Calculated properties

LDA predicts that CoNi3Si8 (cobalt nickel silicide) (C2/m) (-1% uniaxial strain along [010]) has a distance from silicon to the furthest atom in its first coordination sphere of 2.680 Å and an average lateral strain of 0.287 %.

AM05 predicts that Ti4Si3Ge (P2/m) has a theoretical electronic band gap of 0.00 eV.

PBEsol predicts that LuSbBi (C2) has an atomic volume of 27.0 Å³/atom.

r²SCAN predicts that InLiO (P-42m) has an electronic DOS in a window of about ±0.4 eV centered on the Fermi energy of 0.246 states/eV per atom.

PET-MAD-S 1.6 (machine-learned potential) predicts that SnGe3Te4 (C2/m) (-1.6% uniaxial strain along [001]) has an energy relative to the unstrained structure of 1.141 meV/atom and a longitudinal stress in uniaxial tension (+) or compression (−) of -0.825 GPa.

PBEsol gives Ga3B3N5As (Cm) (+2.4% uniaxial strain along [100]) an atomic volume of 11.2 Å³/atom.

SCAN predicts that double perovskite Sr2FeCoO6 (Fm-3m) has a magnetic moment per atom of 0.57 Bohr magnetons per atom. In the lab, SrFe0.5Co0.5O3 (alloy, Pm-3m) shows a saturation moment per atom of 0.6 μB.

PET-OMat-S (machine-learned potential) predicts that intermetallic ThGa12 (Fm-3m) has a min. optical phonon freq. at Γ (imag. as negative) of -80.07 1/cm.

r²SCAN predicts that Sc2SnHfO6 (scandium tin hafnium oxide) (R-3) (at 3 GPa) has an effective mass of electrons of 0.96 m_0.

PBE predicts that SnTiTe4 (tin titanium telluride) (P-3m1) has an electronic DOS in a window of about ±0.2 eV centered on the Fermi energy of 0.488 states/eV per atom.

PBEsol predicts that zinc-blende tin carbide (F-43m) (-1.6% uniaxial strain along [110]) has a ρ of 6.869 g cm⁻³, a mean nearest-neighbour (NN) spacing of 2.169 Å, a shortest C–X distance (X in the first shell) of 2.169 Å, a distance from carbon to the furthest atom in its first coordination sphere of 2.178 Å and an average lateral strain of 0.393 %.

PET-OMAD-S (machine-learned potential) predicts that InGaAs2 (indium gallium arsenide) (P3m1) has an atomic volume of 25.5 Å³/atom.